DFT results

According to DFT-r2SCAN, cubic CuGaRhSc in F-43m, No. 216 has a plasma energy of 5.61 eV, a root mean square (RMS) electron velocity on the Fermi surface of 5.80 ×10⁵ m/s and a product of resistivity and mean free path of 9.26 ×10⁻¹⁶ Ω m².

According to r²SCAN shifted to the HSE06 gap, CuSbOSe in Aem2 has a calculated blueshift of the absorption onset from the bandgap of 0.52 eV, an optical absorption edge at 10 μm⁻¹ (direct transitions only) of 2.43 eV, a direct optical absorption coefficient α at λ = 589 nm of 1.8 per μm and a maximum theoretical PV efficiency for a 0.5-micrometer-thick absorber (direct absorption only) of 16.8 %.

According to DFT-r2SCAN, triclinic C18H32Cl2N12O4Zn in P-1, No. 2 has an Eg (r2SCAN, no SOC) of 4.67 eV.

According to r²SCAN+U shifted to the HSE06 gap, MgVP2O7 in P-1 has a zero-frequency electronic refractive index of 1.68, a high-frequency dielectric constant ε∞ of 2.83, a 589 nm refractive index of 1.70, a long-wavelength refractive-index anisotropy of 0.034, a Δn at 589 nm of 0.037 and an Abbe's number of 64.

At the DFT-HSE06 level, monoclinic CaCu2F6 in C2/m, No. 12 shows a calculated minimum direct band gap of 5.03 eV.

At the DFT-r2SCAN level, KSrBe2(BO3)2F in P63/m shows a F 2p orbital occupancy per atom of 5.6 and a band center ε_2p − E_VBM of occupied F states of -4.00 eV.

According to r²SCAN+rVV10, 1T'-TaTe2 has a plasma energy of 2.29 eV, a root mean square (RMS) electron velocity on the Fermi surface of 3.97 ×10⁵ m/s, a product of resistivity and mean free path of 39.8 ×10⁻¹⁶ Ω m², a plasma frequency along the direction where it is lowest of 1.39 eV, a largest intraband plasma frequency of 3.41 eV and a ρλ along the most favorable axis of 19.3 ×10⁻¹⁶ Ω m². Experimentally, TaTe2 (C2/m) has a plasma energy of 2.83 eV (in the basal plane, 300 K, ab-plane reflectance).

At the r²SCAN+SOC level, monoclinic BaCd2Cs2S4 in C2/m, No. 12 shows a valence-band spin-splitting energy of 0.00 meV, a spin-splitting parameter α of the valence band of 0.00 eV Å, a conduction-electron spin splitting of 0.00 meV and a spin-splitting strength α in the conduction band of 0.00 eV Å.

According to DFT-r2SCAN, La2Cu5Au5 in Pmmm has a reflectance at 450 nm of 47 %, a reflectance at 550 nm of 51 %, a reflectance at 633 nm of 53 % and a reflectance at 650 nm of 56 %.

According to r²SCAN+SOC, monoclinic AuBaNpO6 in C2, No. 5 has a valence-band spin-splitting energy of 98 meV, a spin-splitting parameter α of the valence band of 0.41 eV Å and a conduction-electron spin splitting of 33 meV.

At the DFT-r2SCAN level, tetragonal AgCu6Pd in P4/mmm, No. 123 shows an interband part of Im ε(ω) at a photon energy of 3 eV of 8.3 and an interband part of Im ε(ω) at a photon energy of 5 eV of 5.9.

At the DFT-r2SCAN level, PbGaNpO5 in C2/c shows a site-resolved magnetic moment (Np) of 1.78 μB.

At the DFT-r2SCAN level, LuGe2 in Cmcm shows a bulk modulus B of 81 GPa.

At the DFT-r2SCAN level, tetragonal ordered Ba0.25Ca0.75Mg in P4/mmm, No. 123 shows a principal component of the electric field gradient at the barium site of 2.06 ×10²¹ V/m², an asymmetry parameter of the electric field gradient at Ba of 0.00, a magnitude of CQ(Ba) of 11.7 MHz, a highest ν_NQR(Ba) of 5.87 MHz, a principal component of the electric field gradient at the magnesium site of 0.24 ×10²¹ V/m² and an asymmetry parameter of the electric field gradient at Mg of 0.82.

At the DFT-r2SCAN level, Ba7SrTi8O24 in I4mm shows a basal-plane hole effective mass of 1.1 m₀.

At the DFT-HSE06 level, triclinic AgF6Ge in P-1, No. 2 shows a calculated energy gap of 3.06 eV.